DFT results

With HSE06 hybrid DFT, we obtain for ZrNbW4 (space group F-43m) a calculated bandgap of 0.00 eV.
With EAM (force field), we obtain for AuCu (space group No. 166) (remark: doubtful: it relaxed to a cell whose proportions differ from the given one's by over 8%) a V/N of 13.9 Å3/atom. In the lab, AuCu (P4/mmm) shows a volume of 14.39 Å³/atom (diffraction).
Calculations on Hf2Nb2Zn (space group No. 139) with r2SCAN meta-GGA yield a ρλ along the c-axis of 21.03 10⁻¹⁶ Ω m².
Calculations on FeCo3Pt2 (space group No. 10) with TASK yield a N(E) within ~0.2 eV of EF of 0.844 states/eV per atom, a near-EF spin polarization of -74.94 % and a largest single-site spin moment (m_max) of 3.107 μ_B.